Relaxed structures from a DFT study of interstitial Ru in InN (P63mc)

They can include metastable forms and reference structures, such as a clean host or a free molecule. Learned potentials proposed many of the starting structures, and made any amorphous part.

A periodic cell (In36N36Ru, charge +3, atomic moments summing to 0.9 μB), relaxed in r2SCAN with forces of up to 0.23 eV/Å left:
73
Lattice="10.6423 0 0 5.3212 9.2165 0 0 0 11.4437" pbc="T T T"
In 7.12 2.04 0.017
In 3.585 2.066 0.018
In 5.332 5.136 0.016
Ru 0.027 0.024 0.921
N 10.633 1.879 2.038
N 6.943 8.267 2.042
N 14.294 8.254 2.086
N 3.568 2.058 2.173
N 7.083 2.056 2.167
N 5.323 5.104 2.166
N 8.853 5.111 2.157
N 12.426 5.106 2.152
N 10.637 8.205 2.15
In 10.639 4.084 2.829
In 8.857 7.173 2.827
In 12.408 7.164 2.846
In 5.327 1.042 2.883
In 1.861 1.071 2.945
In 3.568 4.09 2.883
In 7.072 4.082 2.883
In 8.781 1.057 2.957
In 5.306 7.077 2.955
N 5.33 1.049 5.038
N 3.574 4.089 5.038
N 7.077 4.082 5.04
N 10.646 4.059 4.977
N 8.838 7.189 4.975
N 12.439 7.182 4.989
N 1.776 1.026 5.073
N 8.873 1.024 5.087
N 5.323 7.168 5.086
In 8.859 5.116 5.635
In 12.431 5.112 5.645
In 10.641 8.209 5.647
In 10.644 2.044 5.772
In 3.564 2.056 5.76
In 7.098 2.053 5.776
In 5.329 5.115 5.774
In 7.091 8.195 5.769
In 14.193 8.194 5.768
N 8.85 5.106 7.798
N 12.432 5.105 7.805
N 10.641 8.205 7.807
N 3.547 2.042 7.933
N 14.184 8.182 7.949
N 7.12 2.031 7.954
N 10.648 2.049 7.959
N 5.325 5.138 7.951
N 7.1 8.189 7.954
In 10.639 4.152 8.46
In 8.915 7.132 8.463
In 12.371 7.137 8.47
In 1.785 1.024 8.603
In 5.327 1.007 8.572
In 8.884 1.004 8.623
In 3.541 4.102 8.572
In 7.104 4.095 8.574
In 5.317 7.179 8.619
N 10.64 4.274 10.633
N 9.012 7.078 10.635
N 12.282 7.086 10.636
N 5.344 1.025 10.746
N 3.563 4.107 10.746
N 7.097 4.089 10.749
N 9.001 0.942 10.899
N 1.736 1 10.867
N 5.321 7.304 10.886
In 10.685 2.332 11.214
In 7.352 8.084 11.226
In 13.942 8.036 11.318
In 8.845 5.107 11.441
In 12.444 5.109 11.433
In 10.647 8.215 11.431

A periodic cell (In36N36Ru, charge +3, atomic moments summing to 0.9 μB), relaxed in r2SCAN with forces of up to 0.21 eV/Å left:
73
Lattice="10.6423 0 0 5.3212 9.2165 0 0 0 11.4437" pbc="T T T"
Ru 7.139 0.054 0.884
N 7.091 1.911 2.003
N 14.045 8.299 2.003
N 3.543 2.085 2.137
N 10.672 2.088 2.141
N 5.311 5.141 2.125
N 8.885 5.135 2.119
N 12.425 5.135 2.135
N 7.098 8.232 2.12
N 10.755 8.283 2.056
In 7.098 4.116 2.795
In 5.313 7.204 2.788
In 8.872 7.193 2.81
In 1.787 1.069 2.852
In 5.242 1.086 2.924
In 8.963 1.106 2.908
In 3.53 4.112 2.852
In 10.669 4.12 2.851
In 12.41 7.107 2.923
N 7.105 4.095 4.942
N 5.297 7.223 4.937
N 1.788 1.08 5.007
N 8.876 1.059 5.034
N 3.537 4.116 5.007
N 10.673 4.122 5.006
N 8.899 7.214 4.954
N 5.331 1.058 5.053
N 12.425 7.2 5.054
In 8.889 5.146 5.618
In 5.318 5.151 5.606
In 7.101 8.24 5.617
In 3.555 2.086 5.742
In 7.102 2.078 5.732
In 10.662 2.089 5.725
In 12.429 5.148 5.74
In 10.652 8.227 5.73
In 14.193 8.229 5.733
N 5.307 5.137 7.767
N 8.894 5.137 7.778
N 7.103 8.238 7.777
N 3.578 2.063 7.92
N 7.108 2.082 7.917
N 10.646 2.071 7.899
N 12.426 5.168 7.917
N 10.645 8.217 7.91
N 14.203 8.221 7.92
In 7.098 4.182 8.423
In 5.377 7.165 8.425
In 8.835 7.172 8.438
In 1.786 1.041 8.543
In 3.563 4.126 8.546
In 10.643 4.13 8.543
In 5.345 1.038 8.587
In 8.882 1.056 8.572
In 12.418 7.211 8.582
N 7.099 4.304 10.597
N 5.478 7.106 10.598
N 8.745 7.119 10.604
N 1.797 1.055 10.717
N 3.555 4.121 10.722
N 10.664 4.137 10.716
N 8.83 1.026 10.839
N 5.451 0.982 10.856
N 12.421 7.337 10.851
In 7.133 2.364 11.19
In 14.457 8.108 11.178
In 10.402 8.076 11.291
In 3.573 2.071 11.43
In 10.68 2.096 11.432
In 5.305 5.138 11.409
In 8.901 5.139 11.4
In 12.431 5.167 11.43
In 7.107 8.244 11.401

A periodic cell (In36N36Ru, charge +3, atomic moments summing to 0.9 μB), relaxed in r2SCAN with forces of up to 0.31 eV/Å left:
73
Lattice="10.6423 0 0 5.3212 9.2165 0 0 0 11.4437" pbc="T T T"
In 3.56 2.033 0.033
In 10.621 2.03 0.022
In 8.889 5.109 -0.001
In 12.404 5.114 0.031
In 10.621 8.143 0.012
In 5.344 5.158 0.053
N 7.177 8.299 2.045
N 13.999 8.294 2.023
N 7.04 1.988 2.155
N 10.614 2.031 2.191
N 3.578 2.105 2.202
N 8.87 5.092 2.181
N 12.433 5.103 2.211
N 10.596 8.14 2.179
N 5.38 5.285 2.371
In 5.249 7.578 2.44
In 7.153 3.981 2.72
In 3.576 4.132 2.839
In 8.817 7.15 2.827
In 5.282 0.963 2.856
In 8.829 1.046 2.889
In 1.791 1.086 2.855
In 10.651 4.08 2.865
In 12.38 7.156 2.855
In 5.997 5.958 4.558
N 5.332 7.878 4.665
N 5.29 0.892 5.014
N 8.807 1.079 5.045
N 1.807 1.199 5.014
N 10.635 4.106 5.036
N 8.682 7.084 5.019
N 12.41 7.121 5.023
N 3.677 4.124 5.14
N 6.96 4.063 5.111
In 10.607 2.055 5.719
In 10.579 8.076 5.69
In 14.134 8.223 5.707
In 3.598 1.933 5.806
In 7.013 1.912 5.789
In 8.887 5.069 5.803
In 12.393 5.117 5.773
In 7.13 8.433 5.779
Ru 5.205 4.263 6.2
N 10.603 8.12 7.847
N 7.063 1.962 7.941
N 10.621 2.019 7.873
N 5.321 5.008 7.905
N 8.84 5.05 7.935
N 12.415 5.053 7.914
N 14.169 8.128 7.87
N 7.07 8.177 7.909
N 3.536 1.989 7.958
In 5.293 0.922 8.625
In 1.728 1.021 8.614
In 8.875 0.976 8.557
In 10.634 4.04 8.623
In 8.846 7.118 8.574
In 12.373 7.117 8.558
In 5.301 7.155 8.566
In 3.449 3.994 8.723
In 7.159 3.962 8.701
N 8.865 1.044 10.708
N 8.867 7.128 10.723
N 12.37 7.125 10.713
N 5.299 0.972 10.781
N 1.773 1.075 10.757
N 7.079 4.074 10.843
N 10.65 4.075 10.781
N 5.311 7.181 10.763
N 3.579 4.112 10.854
In 7.148 8.234 11.331
In 14.1 8.214 11.308
In 7.076 1.98 11.43

A periodic cell (In36N36Ru, charge +2), relaxed in r2SCAN with forces of up to 0.22 eV/Å left:
73
Lattice="10.6423 0 0 5.3212 9.2165 0 0 0 11.4437" pbc="T T T"
In 7.093 2.05 0.005
In 10.639 2.052 0.004
In 8.865 5.122 0.004
In 5.522 5.002 0.277
In 12.209 5.009 0.272
In 14.191 8.432 0.278
N 3.54 2.063 2.148
N 7.08 8.191 2.146
N 10.642 8.192 2.149
N 7.09 2.053 2.163
N 10.633 2.052 2.161
N 8.86 5.121 2.161
N 12.376 5.106 2.347
N 5.348 5.104 2.35
N 14.182 8.236 2.353
In 1.759 1.031 2.854
In 5.318 1.032 2.854
In 8.861 1.104 2.949
In 3.539 4.066 2.936
In 7.154 4.061 2.947
In 10.569 4.061 2.945
In 5.343 7.188 2.933
In 8.86 7.165 2.855
In 12.378 7.189 2.935
N 1.767 1.035 5.014
N 5.328 1.034 5.014
N 8.87 7.167 5.016
N 8.869 1.069 5.078
N 3.548 4.088 5.073
N 7.128 4.083 5.075
N 10.61 4.084 5.074
N 5.337 7.185 5.069
N 12.401 7.185 5.072
In 3.549 2.027 5.711
In 5.346 5.116 5.667
In 12.392 5.116 5.666
In 7.118 8.214 5.712
In 10.619 8.214 5.713
In 14.191 8.225 5.668
In 7.085 2.05 5.769
In 10.652 2.05 5.769
In 8.869 5.138 5.769
N 5.343 5.103 7.817
N 12.375 5.1 7.815
N 14.182 8.223 7.818
N 3.542 2.021 7.88
N 7.088 2.046 7.931
N 10.636 2.044 7.931
N 8.861 5.119 7.932
N 7.111 8.206 7.88
N 10.615 8.204 7.882
In 3.538 4.095 8.389
In 5.318 7.17 8.394
In 12.407 7.164 8.394
In 1.767 1.025 8.572
In 5.316 1.024 8.574
In 8.861 1.007 8.565
In 7.074 4.101 8.565
In 10.643 4.099 8.567
In 8.862 7.166 8.569
Ru 3.552 6.145 10.471
N 3.545 4.167 10.619
N 5.264 7.146 10.641
N 12.476 7.134 10.631
N 1.768 1.031 10.748
N 5.323 1.029 10.749
N 8.865 1.057 10.744
N 7.118 4.081 10.744
N 10.611 4.082 10.746
N 8.869 7.165 10.746
In 3.546 2.035 11.439
In 7.115 8.208 11.44
In 10.625 8.207 11.441

A periodic cell (In70N70Ru, charge +2), relaxed in r2SCAN with forces of up to 0.15 eV/Å left:
141
Lattice="10.6423 6.1444 -5.7219 3.5474 12.2887 5.7219 12.4161 -3.0722 5.7219" pbc="T T T"
N 8.864 5.121 -3.54
N 12.407 5.117 -3.543
N 10.645 8.188 -3.545
In 7.095 4.093 -2.87
In 10.635 4.091 -2.878
In 8.868 7.173 -2.867
In 12.419 7.17 -2.876
N 7.119 4.071 -0.697
N 14.162 4.071 -0.689
N 10.643 4.153 -0.698
N 15.973 7.145 -0.697
N 8.871 7.182 -0.7
N 12.417 7.182 -0.707
N 10.626 10.231 -0.726
N 14.197 10.233 -0.723
N 12.412 13.323 -0.722
N 1.805 1.019 -0.629
N 17.712 4.082 -0.629
In 12.403 11.258 -0.098
In 15.986 11.256 -0.1
In 14.192 14.363 -0.1
In 7.099 2.045 -0.004
In 14.188 2.048 0.011
In 3.581 2.052 0.016
In 5.329 5.117 -0.016
In 15.939 5.114 0.026
In 19.498 5.116 0.03
In 8.851 5.164 -0.003
In 12.429 5.167 0.006
In 7.096 8.194 -0.017
In 10.643 8.203 -0.013
In 14.2 8.188 -0.045
In 17.729 8.188 0.016
In 8.878 11.261 -0.014
In 10.646 2.299 0.259
N 7.117 2.025 2.148
N 14.192 8.178 2.129
N 12.38 11.246 2.061
N 16.001 11.249 2.059
N 10.632 14.348 2.132
N 17.75 14.347 2.133
N 14.19 14.382 2.059
N 5.309 -1.035 2.17
N 3.566 2.039 2.175
N 14.169 2.038 2.168
N 17.725 2.038 2.189
N 1.778 5.125 2.177
N 5.334 5.114 2.151
N 8.876 5.122 2.159
N 12.412 5.129 2.174
N 15.947 5.118 2.188
N 19.502 5.117 2.188
N 7.097 8.195 2.15
N 10.638 8.193 2.161
N 17.733 8.191 2.181
N 21.281 8.2 2.177
N 8.866 11.263 2.161
N 19.504 11.262 2.18
N 10.641 2.092 2.337
In 14.191 10.249 2.661
In 12.424 13.31 2.663
In 15.956 13.313 2.668
In 3.555 4.093 2.834
In 7.107 4.088 2.832
In 5.322 7.172 2.819
In 8.862 7.174 2.842
In 12.417 7.189 2.842
In 23.053 7.166 2.837
In 7.095 10.235 2.841
In 10.644 10.243 2.828
In 17.726 10.241 2.842
In 21.287 10.245 2.847
In 8.886 13.305 2.842
In 5.33 1.012 2.86
In 8.851 1.031 2.939
In 12.431 1.035 2.943
In 15.957 1.014 2.871
In 14.177 4.098 2.871
In 17.729 4.093 2.861
In 15.959 7.172 2.851
In 19.513 7.169 2.854
In 19.494 13.301 2.856
In 17.717 16.379 2.856
In 10.64 4.18 2.953
Ru 14.194 12.287 4.757
N 14.189 10.313 4.888
N 12.487 13.271 4.893
N 15.9 13.282 4.899
N 15.967 1.019 5.034
N 7.118 4.067 4.991
N 14.187 4.102 5.034
N 17.735 4.095 5.029
N 8.859 7.148 5.011
N 5.328 7.174 4.988
N 12.424 7.207 5.019
N 15.954 7.202 5.025
N 19.524 7.164 5.021
N 7.072 10.242 5.01
N 10.585 10.208 5.015
N 17.785 10.214 5.024
N 21.297 10.235 5.015
N 3.532 10.277 4.991
N 8.907 13.3 5.019
N 19.476 13.302 5.032
N 23.044 13.333 5.026
N 10.64 -2.043 5.079
N 8.871 1.022 5.08
N 12.425 1.029 5.083
N 10.653 4.127 5.093
In 12.429 -1.027 5.743
In 10.646 2.062 5.743
In 14.205 2.058 5.739
In 8.848 5.116 5.737
In 12.436 5.149 5.738
In 15.963 5.13 5.706
In 7.097 8.195 5.679
In 10.61 8.153 5.722
In 14.189 8.197 5.717
In 17.766 8.157 5.718
In 5.306 11.251 5.736
In 8.817 11.258 5.722
In 19.556 11.255 5.727
In 23.058 11.277 5.679
In 21.266 14.321 5.749
In 24.823 14.335 5.739
In 12.194 11.137 5.97
In 16.179 11.138 5.983
N 12.416 5.145 7.897
N 15.962 5.14 7.874
N 10.626 8.191 7.892
N 14.177 8.228 7.87
N 17.74 8.202 7.881
N 19.515 11.258 7.896
N 12.37 11.242 8.049
N 16 11.245 8.06
In 14.189 4.108 8.556
In 12.408 7.186 8.583
In 15.96 7.189 8.554
In 10.565 10.198 8.673
In 14.184 10.227 8.66
In 17.808 10.2 8.676

A periodic cell (In36N36Ru, charge +3, atomic moments summing to 0.9 μB), relaxed in r2SCAN with forces of up to 0.16 eV/Å left:
73
Lattice="10.6423 0 0 5.3212 9.2165 0 0 0 11.4437" pbc="T T T"
Ru 5.371 9.048 1.871
N 7.059 8.234 2.041
N 10.677 1.852 2.064
N 3.613 2.034 2.128
N 7.091 2.039 2.13
N 5.355 5.057 2.126
N 8.898 5.08 2.145
N 12.45 5.08 2.143
N 10.673 8.171 2.142
N 14.3 8.221 2.059
In 3.581 4.06 2.841
In 7.124 4.066 2.848
In 10.673 4.084 2.84
In 8.935 7.115 2.839
In 12.41 7.117 2.84
In 5.352 0.996 2.854
In 1.988 1.176 3.097
In 8.716 1.165 3.086
In 5.312 6.833 3.183
N 5.355 1.003 5.007
N 3.585 4.072 4.998
N 7.125 4.072 5.005
N 10.676 4.069 4.982
N 12.459 7.15 4.981
N 8.887 7.151 4.979
N 1.827 1.022 5.163
N 8.879 1.023 5.155
N 5.348 7.106 5.226
In 8.896 5.095 5.7
In 12.459 5.094 5.701
In 10.674 8.176 5.697
In 3.639 2.059 5.785
In 7.074 2.057 5.788
In 10.673 2.065 5.772
In 5.355 5.005 5.812
In 7.16 8.166 5.771
In 14.182 8.171 5.777
N 3.603 2.038 7.912
N 7.094 2.038 7.917
N 10.666 2.045 7.908
N 5.348 5.049 7.93
N 8.891 5.09 7.857
N 12.449 5.09 7.857
N 7.137 8.164 7.914
N 10.668 8.17 7.853
N 14.195 8.166 7.918
In 1.817 1.022 8.509
In 8.878 1.02 8.522
In 5.344 7.114 8.49
In 8.923 7.124 8.547
In 5.347 0.984 8.596
In 3.56 4.072 8.607
In 7.137 4.073 8.607
In 10.67 4.1 8.557
In 12.414 7.125 8.551
N 5.355 7.112 10.65
N 1.834 1.032 10.665
N 8.883 1.028 10.68
N 10.677 4.096 10.732
N 8.925 7.134 10.727
N 12.43 7.135 10.73
N 5.359 0.999 10.758
N 3.582 4.076 10.768
N 7.134 4.076 10.768
In 7.134 8.177 11.174
In 14.22 8.172 11.193
In 10.682 2.033 11.263
In 3.582 2.023 11.394
In 7.132 2.025 11.398
In 5.358 5.108 11.388
In 8.902 5.095 11.412
In 12.455 5.095 11.408
In 10.677 8.178 11.408

A periodic cell (In36N36Ru, charge +4, net moment 2 μB), relaxed in HSE06:
73
Lattice="10.6423 0 0 5.3212 9.2165 0 0 0 11.4437" pbc="T T T"
In 3.544 1.962 0.024
In 7.095 2.054 0.017
In 10.634 2.058 0.015
In 8.867 5.114 0.013
In 7.159 8.234 0.021
In 10.568 8.236 0.023
In 5.593 4.967 0.297
In 12.149 4.975 0.29
In 14.185 8.512 0.297
N 3.541 2.067 2.145
N 7.075 8.187 2.144
N 10.647 8.188 2.146
N 7.091 2.053 2.167
N 10.632 2.053 2.164
N 8.861 5.116 2.163
N 5.34 5.109 2.331
N 12.386 5.111 2.327
N 14.182 8.224 2.333
In 1.753 1.033 2.865
In 5.326 1.034 2.866
In 3.54 4.068 2.942
In 5.34 7.186 2.943
In 8.86 7.154 2.864
In 12.38 7.187 2.944
In 8.861 1.102 2.96
In 7.153 4.06 2.959
In 10.572 4.062 2.956
N 1.77 1.034 5.016
N 5.323 1.032 5.018
N 8.869 7.169 5.016
N 8.867 1.066 5.08
N 3.547 4.086 5.08
N 7.123 4.085 5.078
N 10.614 4.086 5.075
N 5.335 7.184 5.082
N 12.4 7.184 5.082
In 3.546 2.02 5.703
In 5.347 5.111 5.665
In 12.389 5.111 5.666
In 7.125 8.217 5.7
In 10.61 8.217 5.704
In 14.189 8.231 5.667
In 7.082 2.048 5.758
In 10.652 2.05 5.756
In 8.868 5.139 5.755
N 5.34 5.104 7.84
N 12.383 5.104 7.84
N 14.183 8.222 7.84
N 3.541 2.022 7.894
N 7.084 2.044 7.918
N 10.639 2.044 7.917
N 8.862 5.123 7.916
N 7.113 8.206 7.89
N 10.613 8.205 7.894
In 3.541 4.08 8.312
In 5.331 7.177 8.306
In 12.395 7.175 8.311
In 8.861 1.028 8.545
In 7.092 4.092 8.542
In 10.631 4.092 8.543
In 1.758 1.029 8.562
In 5.323 1.028 8.566
In 8.862 7.156 8.562
Ru 3.553 6.153 10.433
N 1.759 1.033 10.744
N 5.328 1.031 10.745
N 8.864 1.079 10.725
N 7.134 4.072 10.723
N 10.602 4.077 10.724
N 3.549 4.313 10.705
N 5.152 7.076 10.702
N 12.596 7.074 10.698
N 8.866 7.156 10.743

A periodic cell (In36N36Ru, charge +3, net moment 1 μB), relaxed in HSE06 with forces of up to 0.13 eV/Å left:
73
Lattice="10.6423 0 0 5.3212 9.2165 0 0 0 11.4437" pbc="T T T"
In 8.826 5.146 0.024
In 12.402 5.146 0.024
In 10.614 8.232 0.013
N 3.533 2.078 2.144
N 7.044 2.079 2.143
N 10.609 2.098 2.076
N 5.289 5.119 2.148
N 7.079 8.189 2.101
N 14.135 8.183 2.089
N 8.833 5.138 2.185
N 12.383 5.137 2.186
N 10.607 8.215 2.176
In 1.748 1.044 2.61
In 8.83 1.036 2.594
In 5.284 7.179 2.683
In 5.289 1.038 2.82
In 3.511 4.12 2.821
In 7.064 4.119 2.826
In 10.607 4.107 2.809
In 8.832 7.19 2.815
In 12.383 7.191 2.813
Ru 10.595 0.158 4.744
N 1.636 0.991 4.93
N 8.935 0.975 4.913
N 5.287 7.373 4.937
N 5.293 1.046 5.002
N 3.514 4.133 5.004
N 7.067 4.132 5.006
N 10.61 4.167 4.996
N 8.873 7.176 4.996
N 12.35 7.179 4.996
In 3.555 2.097 5.698
In 7.032 2.098 5.698
In 5.291 5.122 5.699
In 8.837 5.151 5.713
In 12.385 5.157 5.707
In 10.611 8.222 5.716
In 7.251 8.047 5.943
In 10.653 2.397 6.043
In 13.971 8.035 5.954
N 3.503 2.068 7.836
N 7.074 2.068 7.836
N 5.287 5.154 7.839
N 8.838 5.147 7.869
N 12.377 5.146 7.863
N 10.606 8.214 7.869
N 7.083 8.198 8.004
N 14.134 8.198 8.012
N 10.613 2.113 8.075
In 1.779 1.049 8.634
In 5.288 1.042 8.557
In 8.8 1.055 8.629
In 3.505 4.125 8.561
In 7.066 4.125 8.562
In 5.289 7.158 8.629
In 8.886 7.164 8.646
In 12.325 7.162 8.646
In 10.606 4.211 8.677
N 5.294 1.046 10.712
N 3.515 4.128 10.717
N 7.071 4.128 10.717
N 1.765 1.052 10.773
N 8.826 1.053 10.771
N 10.614 4.164 10.793
N 5.296 7.176 10.762
N 8.866 7.181 10.773
N 12.361 7.18 10.771
In 3.548 2.092 11.408
In 7.041 2.092 11.405
In 10.617 2.101 11.358
In 5.293 5.122 11.416
In 7.083 8.199 11.385
In 14.146 8.197 11.375

A periodic cell (In36N36Ru, charge +2), relaxed in HSE06 with forces of up to 0.17 eV/Å left:
73
Lattice="10.6423 0 0 5.3212 9.2165 0 0 0 11.4437" pbc="T T T"
In 3.546 2.047 0.011
In 7.104 2.044 0.011
In 5.323 5.13 0.011
Ru 5.323 9.215 0.848
N 10.65 1.952 2.075
N 8.866 5.118 2.146
N 12.421 5.116 2.144
N 7.015 8.245 2.075
N 10.643 8.196 2.142
N 14.275 8.241 2.063
N 3.566 2.057 2.165
N 7.083 2.055 2.165
N 5.323 5.104 2.165
In 10.643 4.076 2.825
In 8.853 7.177 2.825
In 12.432 7.176 2.821
In 5.323 1.034 2.866
In 1.832 1.057 2.901
In 8.818 1.054 2.898
In 3.559 4.09 2.866
In 7.086 4.089 2.867
In 5.322 7.107 2.898
N 1.783 1.03 5.048
N 5.327 1.044 5.025
N 8.872 1.029 5.045
N 3.567 4.092 5.026
N 7.087 4.091 5.027
N 10.647 4.077 4.978
N 5.326 7.169 5.045
N 8.854 7.183 4.977
N 12.44 7.183 4.974
In 10.647 8.206 5.65
In 10.648 2.046 5.729
In 3.556 2.054 5.744
In 7.098 2.053 5.744
In 5.327 5.121 5.744
In 8.866 5.12 5.651
In 12.429 5.12 5.65
In 7.095 8.2 5.727
In 14.199 8.199 5.729
N 8.849 5.106 7.814
N 12.43 5.105 7.812
N 10.638 8.208 7.811
N 3.532 2.036 7.921
N 7.108 2.035 7.922
N 10.641 2.045 7.913
N 5.319 5.134 7.923
N 7.093 8.189 7.911
N 14.185 8.187 7.913
In 10.639 4.132 8.461
In 8.899 7.144 8.46
In 12.376 7.143 8.458
In 1.761 1.013 8.6
In 5.319 1.016 8.567
In 8.878 1.013 8.6
In 3.541 4.095 8.567
In 7.095 4.094 8.57
In 5.319 7.179 8.599
N 10.642 4.244 10.632
N 8.997 7.09 10.632
N 12.288 7.091 10.628
N 5.324 1.027 10.742
N 3.553 4.095 10.743
N 7.093 4.094 10.745
N 1.705 0.981 10.844
N 8.944 0.978 10.842
N 5.321 7.257 10.842
In 10.648 2.313 11.282
In 7.331 8.063 11.283
In 13.959 8.059 11.27
In 8.853 5.109 11.429
In 12.434 5.11 11.426
In 10.645 8.211 11.424

A periodic cell (In36N36Ru, charge +1, net moment 1 μB), relaxed in HSE06 with forces of up to 0.17 eV/Å left:
73
Lattice="10.6423 0 0 5.3212 9.2165 0 0 0 11.4437" pbc="T T T"
In 3.546 2.046 0.009
In 7.1 2.046 0.008
In 5.322 5.13 0.01
Ru 5.321 9.213 0.844
N 10.648 1.949 2.071
N 8.867 5.113 2.145
N 12.425 5.114 2.146
N 7.016 8.245 2.067
N 10.645 8.198 2.145
N 14.275 8.24 2.063
N 3.568 2.058 2.164
N 7.084 2.058 2.162
N 5.325 5.106 2.163
In 10.645 4.076 2.826
In 8.856 7.174 2.824
In 12.431 7.175 2.826
In 5.325 1.037 2.866
In 1.833 1.056 2.897
In 8.814 1.053 2.896
In 3.564 4.09 2.868
In 7.084 4.089 2.866
In 5.324 7.108 2.896
N 1.782 1.029 5.044
N 5.325 1.046 5.025
N 8.872 1.026 5.044
N 3.57 4.09 5.027
N 7.082 4.09 5.025
N 10.647 4.073 4.979
N 5.325 7.17 5.043
N 8.853 7.182 4.978
N 12.438 7.181 4.98
In 8.864 5.117 5.644
In 12.431 5.117 5.646
In 10.646 8.207 5.646
In 10.648 2.041 5.733
In 3.554 2.052 5.745
In 7.099 2.052 5.742
In 5.327 5.124 5.745
In 7.093 8.2 5.729
In 14.2 8.198 5.733
N 8.851 5.107 7.806
N 12.428 5.107 7.807
N 10.639 8.207 7.808
N 3.534 2.038 7.922
N 7.107 2.038 7.92
N 10.641 2.046 7.918
N 5.319 5.137 7.925
N 7.096 8.19 7.914
N 14.184 8.188 7.92
In 10.638 4.135 8.465
In 8.902 7.142 8.463
In 12.374 7.142 8.465
In 1.764 1.015 8.604
In 5.319 1.014 8.565
In 8.875 1.016 8.604
In 3.539 4.097 8.566
In 7.097 4.096 8.567
In 5.321 7.181 8.603
N 10.64 4.245 10.632
N 8.999 7.088 10.629
N 12.289 7.092 10.631
N 5.322 1.022 10.74
N 3.548 4.097 10.741
N 7.093 4.097 10.741
N 8.946 0.976 10.845
N 5.321 7.266 10.848
N 1.698 0.977 10.851
In 10.645 2.317 11.28
In 7.339 8.059 11.283
In 13.955 8.06 11.275
In 8.853 5.11 11.427
In 12.431 5.111 11.427
In 10.644 8.208 11.425

A periodic cell (In36N36Ru, net moment 2 μB), relaxed in HSE06 with forces of up to 0.20 eV/Å left:
73
Lattice="10.6423 0 0 5.3212 9.2165 0 0 0 11.4437" pbc="T T T"
Ru 0.572 0.225 1.86
N 7.05 7.893 1.978
N 7.13 2.053 2.144
N 10.52 2.08 2.072
N 3.758 2.18 2.137
N 5.34 5.127 2.142
N 8.875 5.103 2.133
N 12.389 5.073 2.145
N 14.033 8.107 2.137
N 10.58 8.2 2.141
In 5.41 1.018 2.835
In 7.1 4.095 2.826
In 10.613 4.074 2.821
In 3.583 4.187 2.837
In 8.839 7.138 2.815
In 12.301 7.11 2.838
In 8.794 0.95 2.891
In 5.192 7.102 2.909
In 2.208 1.349 3.235
N 5.354 1.03 5.005
N 8.867 1.017 5.043
N 3.564 4.128 5.008
N 7.101 4.1 4.997
N 10.646 4.09 4.991
N 8.857 7.182 4.985
N 12.386 7.154 5.005
N 5.308 7.17 5.056
N 1.885 1.11 5.286
In 7.116 2.065 5.719
In 10.627 2.062 5.718
In 5.346 5.126 5.72
In 8.872 5.127 5.678
In 12.417 5.113 5.706
In 7.092 8.197 5.695
In 10.632 8.205 5.698
In 14.155 8.181 5.702
In 3.704 2.143 5.834
N 8.868 5.115 7.838
N 3.621 2.092 7.942
N 7.096 2.057 7.875
N 10.628 2.055 7.87
N 5.33 5.109 7.869
N 12.423 5.114 7.868
N 7.095 8.183 7.855
N 10.643 8.206 7.859
N 14.162 8.183 7.851
In 1.807 1.047 8.448
In 8.86 1.01 8.535
In 10.639 4.104 8.543
In 5.3 7.166 8.508
In 8.879 7.16 8.518
In 5.353 1.018 8.611
In 3.557 4.129 8.615
In 7.101 4.1 8.569
In 12.401 7.162 8.562
N 1.842 1.064 10.588
N 8.861 1.015 10.685
N 7.104 4.102 10.734
N 10.649 4.111 10.703
N 5.297 7.159 10.652
N 8.904 7.152 10.675
N 12.41 7.166 10.721
N 5.346 1.028 10.766
N 3.563 4.116 10.768
In 7.114 8.19 11.216
In 10.668 2.046 11.278
In 3.554 2.052 11.419
In 7.128 2.054 11.424
In 8.877 5.124 11.412
In 12.418 5.125 11.417
In 5.343 5.152 11.421
In 10.646 8.194 11.415
In 14.196 8.191 11.413

A periodic cell (In36N36Ru, charge +1, net moment 3 μB), relaxed in HSE06 with forces of up to 0.18 eV/Å left:
73
Lattice="10.6423 0 0 5.3212 9.2165 0 0 0 11.4437" pbc="T T T"
Ru 0.374 0.157 1.822
N 10.494 2.085 2.046
N 7.034 7.938 1.994
N 3.629 2.098 2.146
N 7.066 2.062 2.133
N 5.324 5.065 2.128
N 8.876 5.114 2.131
N 12.419 5.118 2.14
N 10.639 8.194 2.138
N 14.235 8.211 2.145
In 5.35 1.018 2.842
In 3.56 4.128 2.84
In 7.108 4.095 2.828
In 10.633 4.11 2.813
In 8.87 7.15 2.806
In 12.407 7.165 2.824
In 8.723 1.062 2.954
In 5.268 6.987 2.967
In 2.062 1.268 3.213
N 5.342 1.036 5.005
N 3.566 4.112 5.005
N 7.109 4.103 4.994
N 10.66 4.1 4.98
N 8.874 7.189 4.973
N 12.425 7.176 4.983
N 8.863 1.042 5.073
N 5.331 7.152 5.081
N 1.851 1.086 5.263
In 7.091 2.076 5.74
In 10.628 2.086 5.745
In 5.345 5.097 5.742
In 8.88 5.133 5.673
In 12.432 5.131 5.693
In 7.116 8.181 5.726
In 10.655 8.204 5.688
In 14.183 8.193 5.709
In 3.668 2.119 5.823
N 8.873 5.12 7.834
N 3.6 2.077 7.938
N 7.088 2.061 7.884
N 10.637 2.064 7.891
N 5.331 5.099 7.881
N 12.433 5.127 7.856
N 7.107 8.182 7.877
N 10.658 8.203 7.851
N 14.182 8.19 7.854
In 1.8 1.039 8.488
In 8.857 1.019 8.526
In 10.65 4.125 8.535
In 5.31 7.156 8.505
In 8.899 7.16 8.521
In 5.345 1.016 8.601
In 3.553 4.119 8.603
In 7.112 4.103 8.572
In 12.418 7.169 8.556
N 1.817 1.045 10.64
N 8.853 1.026 10.676
N 7.113 4.103 10.735
N 10.66 4.131 10.699
N 5.307 7.142 10.65
N 8.916 7.157 10.684
N 12.434 7.178 10.728
N 5.336 1.029 10.759
N 3.559 4.103 10.761
In 10.644 2.074 11.248
In 7.116 8.162 11.213
In 3.548 2.046 11.404
In 7.116 2.055 11.408
In 5.34 5.133 11.403
In 8.882 5.126 11.407
In 12.432 5.134 11.409
In 10.661 8.198 11.407
In 14.217 8.202 11.372
